Computed values

PBE run on Cr3Te4 (C2/m), -3% biaxial strain in the (010) plane, other dimensions held finished: average DOS within approximately ±0.2 eV of the Fermi level = 0.415 states/eV per atom, near-EF spin polarization = 49.21 %, highest spin magnetic moment among all atomic sites = 3.209 μ_B, E_strain = 16.37 meV per atom, average in-plane normal stress (+ tensile, − compressive) = -3.677 GPa; vs measured: unstrained Cr3Te4 (monoclinic, C2/m): ordered moment = 2.68 μB (single crystal, for Cr, 3 K, field-dependent magnetization M(H))
r2SCAN run on trigonal WSiC2 (P3m1) finished: average DOS within approximately ±0.2 eV of the Fermi level = 0.249 states/eV per atom, avg. Fermi velocity vF = 4.857 10⁵ m/s
PBEsol run on V6GaPb (Pm-3) finished: average DOS within approximately ±0.2 eV of the Fermi level = 1.530 states/eV per atom, near-EF spin polarization = -25.65 %, highest spin magnetic moment among all atomic sites = 0.249 μ_B
LDA run on cubic Pt3In (Pm-3m), in the Pt3Ag lattice (remark: doubtful) finished: average DOS within approximately ±0.2 eV of the Fermi level = 0.694 states/eV per atom
PBEsol run on trigonal TaSi3C2Ge2 (P3m1) finished: average DOS within approximately ±0.2 eV of the Fermi level = 0.428 states/eV per atom
rev-vdW-DF2 run on hexagonal NbSeTe (P63mc) finished: average DOS within approximately ±0.2 eV of the Fermi level = 1.018 states/eV per atom, Hill-averaged shear modulus GH = 20.40 GPa, Young's modulus E in the Hill approximation = 52.43 GPa, C11 = 118.1 GPa, C12 = 38.68 GPa, C13 = 8.17 GPa
WC run on monoclinic Mn4FeNiB4 (C2/m) finished: average DOS within approximately ±0.2 eV of the Fermi level = 0.918 states/eV per atom, near-EF spin polarization = 11.67 %, highest spin magnetic moment among all atomic sites = 1.600 μ_B
PBEsol run on monoclinic GeSi4C (Cm) finished: average DOS within approximately ±0.2 eV of the Fermi level = 0.079 states/eV per atom